Computed values

Q: What does RPBE give for the (100) surface of Li2Bi2Se3S in Imm2 (11.2 Å film)?
A: The valence band maximum below the vacuum level is 4.66 eV.

Task: estimate the PBE+D3(BJ) result for a free-standing 2D crystal of HfSSe in P3m1 (N = 5 layers).
Answer: valence band maximum below the vacuum level 5.68 eV

Q: What does DFT (PBE) give for the (111) surface of cubic Ag2O in Pn-3m (5.6 Å film)?
A: The valence band maximum below the vacuum level is 5.41 eV.

Q: What does DFT (PBE) give for the (11-20) surface of Al3As2Sb in P3m1 (8.3 Å film)?
A: The valence band maximum below the vacuum level is 5.10 eV.

Q: What does DFT (PBE) give for the (100) surface of PbCdSe2 in Pmn21 (8.1 Å film)?
A: The valence band maximum below the vacuum level is 5.18 eV.

Q: What does DFT-LDA give for the (10-10) LiCaP surface in P-62m (film thickness 18.0 Å)?
A: The valence band maximum below the vacuum level is 3.08 eV.

Q: What does DFT-LDA give for the (100) Si2GeSn surface in Pmma (8.0 Å layer with hydrogen surface passivation)?
A: The valence band maximum below the vacuum level is 4.49 eV.

Experimentally, ZnS (phase not stated) has an ionisation energy of 7.5 eV.
Q: What does HSE06@PBE give for the (10-10) 6H-ZnS surface in P63mc (film thickness 4.4 Å)?
A: The valence band maximum below the vacuum level is 5.71 eV.

Q: What does PBE+U give for the (010) LiCoF4 surface in P21/c (film thickness 4.8 Å) (remark: not the ground state)?
A: The valence band maximum below the vacuum level is 8.74 eV.

Q: What does DFT-LDA give for the (001) CuP2 surface in P21/c (film thickness 13.7 Å)?
A: The valence band maximum below the vacuum level is 5.48 eV.

Task: estimate the DFT (PBEsol) result for the (110) Sc3InN4 surface in P4/mmm (film thickness 4.5 Å).
Answer: valence band maximum below the vacuum level 3.86 eV

Q: What does DFT (PBE) give for the (100) surface of HfTiO4 in I-4m2 (3.9 Å film)?
A: The valence band maximum below the vacuum level is 7.21 eV.

Q: What does DFT (PBEsol) give for the (11-20) InAlSe3 surface in R3c (film thickness 10.0 Å)?
A: The valence band maximum below the vacuum level is 5.79 eV.

Q: What does PBE+D3 give for a free-standing 2D crystal of CuTe2Cl in P21/c (N = 2 layers)?
A: The valence band maximum below the vacuum level is 4.74 eV.

Q: What does DFT (PBE) give for the (110) Li2O surface in Fm-3m (film thickness 4.9 Å)?
A: The valence band maximum below the vacuum level is 4.72 eV.

Task: estimate the DFT (PBE) result for the (101) surface of SrBaH4 in P4/mmm (10.6 Å film).
Answer: valence band maximum below the vacuum level 4.08 eV

Experimentally, GaSe (P-6m2) has an ionisation energy of 5.4 eV (ultraviolet photoemission in ultrahigh vacuum).
Task: estimate the HSE06+D3(BJ) result for a free-standing 2D crystal of delta-GaSe in P63mc (N = 2 layers).
Answer: valence band maximum below the vacuum level 5.94 eV

Task: estimate the DFT (PBEsol) result for the (100) surface of Li2GeO3 in Cmc21 (14.4 Å film).
Answer: valence band maximum below the vacuum level 6.24 eV

Q: What does optB86b-vdW give for a free-standing 2D crystal of YBi2SbS6 in Cm (N = 2 layers) (remark: doubtful)?
A: The valence band maximum below the vacuum level is 5.79 eV.

Q: What does DFT (PBE) give for the (010) CdZnO2 surface in Pmc21 (film thickness 18.2 Å)?
A: The valence band maximum below the vacuum level is 5.50 eV.

Task: estimate the HSE06@PBE result for the (100) CdSnO3 surface in C2/m (film thickness 5.8 Å).
Answer: valence band maximum below the vacuum level 8.28 eV

Task: estimate the DFT (PBE) result for the (110) CrNbO4 surface in I41md (film thickness 9.4 Å).
Answer: valence band maximum below the vacuum level 6.00 eV

Q: What does DFT (PBEsol) give for the (10-11) Mg3P2 surface in P-3m1 (film thickness 12.5 Å)?
A: The valence band maximum below the vacuum level is 5.56 eV.

Q: What does PBEsol+D3(BJ) give for a free-standing 2D crystal of Sb3GaSeS3Te2 in Cm (layer count 1) (remark: doubtful)?
A: The valence band maximum below the vacuum level is 5.54 eV.